First-principles data

crystal, space group, system, method, remark, "computed direct gap E_g,dir [eV]", lab value
LiAuCl2, P4/mmm, -, r²SCAN, -, 1.148, -
ScMg2Se3F, P-6m2, -3% biaxial strain in the (0001) plane, rSCAN, -, 1.624, -
GaAl2N3, P3m1, P3m1 order with 33% unlike pairs, HSE, -, 4.656, "GaAl2N3 (alloy, P63mc): band gap 4.87 eV (film, optical transmittance and reflectance)"
Mg2GeSiN4, No. 4, (010)-plane biaxial strain: +1%, PBE0@PBE, -, 5.463, -
ordered Ge2.5Sn0.5N4, No. 216, -, HSE06@PBE, -, 2.580, -
SnZnCdO4, No. 74, -, HSE06@PBE, -, 2.057, -
wurtzite magnesium telluride, -, +3% [1-100] uniaxial strain, DFT-LDA, -, 2.161, "unstrained MgTe (β, wurtzite, P63mc): band gap 3.49 eV (direct)"
ordered Al0.75In0.25N, No. 186, (0001)-plane biaxial strain: +1%, HSE06@PBE, -, 3.827, -
NbY2LaO7, No. 63, -, HSE06@PBE, -, 5.021, -
SnGeSeTe, No. 160, -, GGA-PBEsol, -, 0.396, -
magnesium germanium nitride (MgGeN2), No. 156, +0.8% [0001] uniaxial strain, HSE, -, 1.200, "MgGeN2 (Pna21): band gap 4.28 eV (film, optical transmittance)"
Pb4As2S5Te2, No. 166, -, DFT-LDA, -, 0.220, -
GaAl4InN6, No. 156, -, GW (G₀W₀@PBE), -, 2.761, -
4H-silicon carbide, No. 186, 9 GPa, HSE06@PBE, -, 4.468, "SiC (3C, F-43m) at ambient pressure: smallest direct gap 6.0 eV (298 K)"
HO, No. 92, -, HSE06@PBE, -, 7.023, -
wurtzite ZnO, P63mc, -, GW (G₀W₀@LDA), -, 2.375, band gap 3.2 eV (bulk)
bulk Janus 3R-MoSSe, -, -, GFN1-xTB (tight binding), doubtful: it relaxed to a cell whose proportions differ from the given one's by over 8%, 1.304, -
zinc silicon nitride (ZnSiN2), No. 156, -0.8% [1-100] uniaxial strain, GGA-PBEsol, -, 0.713, -
WSi3O8, C2, +2% uniaxial strain along [001], GGA-PBE, -, 1.395, -
BaK3Se2Br, No. 123, -, DFT-LDA, -, 0.814, -
PbSn3Se2Te2, No. 139, (001)-plane biaxial strain: -1.5%, optB88-vdW, -, 0.387, -
Rb2FBr, No. 127, +1% [100] uniaxial strain, PBE+D3(BJ), -, 3.547, -
cubic aluminum nitride, No. 216, -, GW (G₀W₀@LDA), -, 5.773, "AlN (F-43m): smallest direct gap 5.93 eV (film, spectroscopic ellipsometry)"
AgK5S3, No. 189, -, GGA-PBEsol, -, 1.229, -
β-silicon nitride, -, +0.75% [0001] uniaxial strain, HSE06@PBE, -, 5.921, "unstrained Si3N4 (Fd-3m): band gap 4.85 eV (powder, soft X-ray emission and absorption)"
alpha-cristobalite silica, -, +2% axial strain along [110] at fixed cross-section, GGA-PBE, -, 5.411, "unstrained SiO2 (P42/mnm): optical gap 8.75 eV (single crystal, 290 K, optical absorption threshold)"
ZrGeSi2O8, No. 35, -, HSE06@PBE, -, 4.433, -
cubic NaTaO3, Pm-3m, +1.5% shear strain between [110] and [001], r2SCAN+SOC, -, 3.307, "unstrained NaTaO3 (Pnma): optical gap 4.0 eV (at room temperature, from the onset of optical absorption)"
spinel CdY2Se4, -, -, GGA-PBEsol, -, 0.493, -
W3MoTe8, P-6m2, -, rVV10, -, 0.797, -
lanthanum scandate (LaScO3), No. 11, in the unit cell of LaYO3, RPBE, -, 4.114, unstrained LaScO3 (Pnma): band gap 6.0 eV (onset of optical conductivity)
W2GaCuO8, No. 15, (100)-plane biaxial strain: +2%, PBE0, -, 2.651, -